{"compound": "CuV2O6", "space_group": "P-1, triclinic", "method": "PBEsol+SOC", "calculated E_gap [eV]": 0.61}
{"compound": "Sr2PbO4", "space_group": "Cmce, orthorhombic", "method": "HSE06 hybrid DFT", "calculated E_gap [eV]": 2.61, "experimental value": "Sr2PbO4 (orthorhombic Pbam): band gap = 1.75 eV (powder, 300 K, UV-Vis diffuse reflectance)"}
{"compound": "AuNCO", "space_group": "Cmcm", "method": "r²SCAN+D3(BJ)", "calculated E_gap [eV]": 1.38}
{"compound": "KTe", "space_group": "Pbam, orthorhombic", "system": "-1.6% biaxial strain in the (001) plane", "method": "DFT (PBEsol)", "calculated E_gap [eV]": 0.78}
{"compound": "S", "space_group": "C2221, orthorhombic", "system": "-0.75% biaxial strain in the (001) plane", "method": "HSE06+D3", "calculated E_gap [eV]": 2.88, "experimental value": "unstrained S (Fddd): band gap = 2.5 eV"}
{"compound": "ScInCO", "space_group": "R-3m, rhombohedral", "method": "r2SCAN meta-GGA", "calculated E_gap [eV]": 0.15}
{"compound": "SnSe2", "space_group": "Fdd2, orthorhombic", "method": "HSE06 hybrid DFT", "calculated E_gap [eV]": 1.99, "experimental value": "SnSe2 (P-3m1): band gap = 1.02 eV"}
{"compound": "MgCd3STe3", "space_group": "Amm2", "method": "HSE06 hybrid DFT", "calculated E_gap [eV]": 1.46}
{"compound": "Ir5Cu", "space_group": "P4/mmm, tetragonal", "method": "HSE06 hybrid DFT", "calculated E_gap [eV]": 0.00}
{"compound": "ZrTi2InB", "space_group": "P4/mmm, tetragonal", "method": "HSE06 hybrid DFT", "calculated E_gap [eV]": 0.00}
{"compound": "RbYS2", "space_group": "R-3m, rhombohedral", "method": "HSE06 hybrid DFT", "calculated E_gap [eV]": 3.30, "experimental value": "RbYS2 (R-3m): band gap = 4.04 eV (doped, band edge in photoluminescence excitation)"}
{"compound": "Al3P2Sb", "space_group": "I-4m2, tetragonal", "system": "+2% uniaxial strain along [001], other dimensions held", "method": "SCAN0", "calculated E_gap [eV]": 2.34}
{"compound": "Ba2PbSrO4", "space_group": "P4/mmm, tetragonal", "method": "DFT (PBEsol)", "calculated E_gap [eV]": 1.73}
{"compound": "WSSe", "space_group": "R3m, rhombohedral", "system": "+1.5% biaxial strain in the (0001) plane", "method": "r²SCAN+rVV10", "calculated E_gap [eV]": 0.92, "experimental value": "WSSe (R3m): optical gap = 1.77 eV (film, 1 layer, 295 K, micro-photoluminescence peak)"}
{"compound": "Sr2PdPt", "space_group": "R3m, rhombohedral", "system": "on the lattice of Sr2PdCu", "method": "PBEsol+DMFT", "calculated E_gap [eV]": 0.00}
{"compound": "Pt2Pd2Zn", "space_group": "C2/m, monoclinic", "method": "GAM", "calculated E_gap [eV]": 0.00}
{"compound": "Mg2GeSiAs4", "space_group": "I-4, tetragonal", "system": "on the lattice of Mg2SnSiAs4", "method": "r2SCAN meta-GGA", "calculated E_gap [eV]": 1.31}
{"compound": "Zr2TiHfO8", "space_group": "C222, orthorhombic", "method": "optB86b-vdW", "calculated E_gap [eV]": 3.00}
{"compound": "Sr2IrCd", "space_group": "Cm, monoclinic", "system": "+0.75% biaxial strain in the (001) plane", "method": "HSE06 hybrid DFT", "calculated E_gap [eV]": 0.00}
{"compound": "Cd3Zn2SeTe4", "space_group": "I-4m2", "method": "LDA+U+SOC", "calculated E_gap [eV]": 0.31}
{"compound": "Ta3Sn", "space_group": "P4/mmm", "method": "AM05", "calculated E_gap [eV]": 0.00, "experimental value": "Ta3Sn (A15, Pm-3n): band gap = 0 eV (a metal, no gap)"}
{"compound": "B4As3N", "space_group": "P-43m", "method": "r²SCAN+rVV10", "calculated E_gap [eV]": 0.29}
{"compound": "GaBAs2", "space_group": "R3m, rhombohedral", "system": "at 5 GPa", "method": "M08-SO", "calculated E_gap [eV]": 2.73}
{"compound": "ZnHg2O3", "space_group": "Cc, monoclinic", "method": "ωB97X", "calculated E_gap [eV]": 5.33}